{"compound": "rhombohedral Na3Sn2ClF6", "space_group": "R-3c, rhombohedral", "method": "RPBE", "calculated least direct gap [eV]": 3.76}
{"compound": "orthorhombic Ba2SmInSe5", "space_group": "Cmc2_1, orthorhombic", "method": "AM05", "lattice constant a [Å]": 4.284, "lattice constant b [Å]": 18.955, "lattice constant c [Å]": 13.256, "lab value": "a = 4.287, b = 18.805, c = 13.25 Å (153 K, diffraction, on the paper's own axes)"}
{"compound": "rhombohedral LuCo3", "space_group": "R-3m, rhombohedral", "method": "optB86b-vdW", "lattice constant a [Å]": 4.876, "lattice constant c [Å]": 23.880, "lab value": "a = 4.955, c = 24.101 Å (PuNi3 type, X-ray diffraction)"}
{"compound": "monoclinic Nb3Se5Cl7", "space_group": "P2_1/m, monoclinic", "method": "r²SCAN+D3", "lattice constant a [Å]": 7.631, "lattice constant b [Å]": 12.663, "lattice constant c [Å]": 8.104, "cell angle β [degrees]": 106.83}
{"compound": "γ-CuI", "space_group": "F-43m", "method": "OFR2", "volume [Å³/atom]": 26, "lab value": "volume = 27.74 Å³/atom (diffraction)"}
{"compound": "Eu9MgB20O41S2", "space_group": "P63/m", "method": "r2SCAN", "volume [Å³/atom]": 10}
{"compound": "CsCl-type LaMg", "method": "HSE06", "volume [Å³/atom]": 32, "lab value": "volume = 31.05 Å³/atom (diffraction)"}
{"compound": "cubic Mg2Sn", "method": "PBE", "elastic constant C33 [GPa]": 71.9, "elastic constant C44 [GPa]": 31.4, "elastic constant C66 [GPa]": 31.4, "lab value": "C44 = 36.6 GPa (300 K)"}
{"compound": "tetragonal LuAg2", "space_group": "I4/mmm, tetragonal", "method": "LDA", "volume [Å³/atom]": 19}
{"compound": "hexagonal Na3Sb", "space_group": "P63/mmc", "system": "on the r2SCAN+rVV10 structure", "method": "HLE17", "calculated least direct gap [eV]": 1.04, "lab value": "band gap = 1.1 eV (hexagonal, n-type photocathode)"}
{"compound": "hexagonal LaCu2", "space_group": "P6/mmm, hexagonal", "method": "vdW-DF-cx", "formation energy [eV/atom]": -0.2}
{"compound": "monoclinic AuTeI", "space_group": "P2_1/c, monoclinic", "method": "revPBE", "remark": "it relaxed far from the starting structure", "formation energy [eV/atom]": -0.2}